Simulation summary

crystal, space group, system, method, remark, calculated band-gap energy [eV], experiment
Sr2HfS4 (100), Pbam, 18.2 Å slab, HSE06, -, 2.45, -
PtTa2Te6, C2/m, -, r2SCAN+rVV10, -, 0.00, -
BeHg3Te4 (100), I-42m, 12.6 Å slab, HSE06, "doubtful: the cells may differ in a second way, such as a distortion that only some of them made, so their differences needn't come from the stated change", 1.58, -
NiAuZn3 (010), P2_1/m, 7.3 Å slab, HISS+SOC, -, 0.00, -
YNbSi, I4/mmm, -, HSE06, -, 0.00, -
dimanganese arsenide (Mn2As), -, "(110) surface slab, about 8 Å thick, with cobalt in place of the outermost manganese", GGA-PBEsol, doubtful, 0.00, -
Ta2Nb4CN5 (100), C2/m, 16.9 Å slab, GGA-PBEsol, -, 0.00, -
magnesium sulfate (MgSO4), I4_1/amd, "(110)-oriented surface, 11.6 Å slab", HSE06, -, 7.18, -
GdPt2Ge2 (100), P4/nmm, 6.4 Å slab, HSE06, -, 0.00, -
Ni4Cu4Zn, I4/mmm, -, r²SCAN, -, 0.00, -
TaCo2B4, Immm, "(001) surface, 12.4 Å film", HSE06, -, 0.00, -
RbK2V3Cl18, Imm2, -, WC, -, 0.72, -
NbWMo3 (100), I4mm, 6.3 Å slab, r²SCAN, -, 0.00, -
Ti3TaW4 (100), Cmm2, 7.9 Å slab, HSE06, -, 0.00, -
Co3Pt2Al, -, "(110) surface slab, thickness ≈ 8 Å, indexed as {110} in the underlying tetragonal cell, Cu substituted for the outermost Al", BLYP, -, 0.00, -
Ti2SnN (11-20), P6_3/mmc, 6.3 Å slab, r²SCAN, -, 0.00, -
Sc5AlN6, Cmmm, -, r²SCAN, -, 0.56, -
SrMg2Rh2 (100), P4/mbm, 3.9 Å slab, r²SCAN, -, 0.00, -
BaPd2Ga, R-3m, "(10-10) surface, 7.6 Å film", GGA-PBEsol, -, 0.00, -
VFeSb, P6_3/mmc, -, LDA, -, 0.00, -
Ti2PtAl3, P6_3/mmc, -, BEEF-vdW, -, 0.00, -
SrRuSb2, P4/nmm, -, HSE06, -, 0.00, -
Sc5CO5 (100), C2/m, 9.4 Å slab, r²SCAN, -, 0.00, -
Ti4Ru2NiPtBi4, I-4, -, r²SCAN, -, 0.63, -
Mo2Te3Se, -, 2D slab, HSE06, -, 1.66, -
orthorhombic silver gallium selenide, -, -, HSE06, -, 1.51, "AgGaSe2 (Pna21): band gap 1.83 eV (nanostructure, UV-vis absorption edge extrapolation)"
Cd2ZnTe3, Cc, -, GW (G0W0@r2SCAN), -, 1.81, -
W3Mo3Al2, R32, "(10-10) surface, 10.1 Å film", HSE06, -, 0.00, -
SrMnTeO6, P312, "(11-20) surface, 5.1 Å film", HSE12, -, 3.63, -
RhAuCu2 (110), P4/mmm, 5.8 Å slab, TM, -, 0.00, -
Al2InGaTeSe3, Pm, -, PBE0, -, 2.12, -
TaV2Si6, C222, -, r²SCAN, -, 0.00, -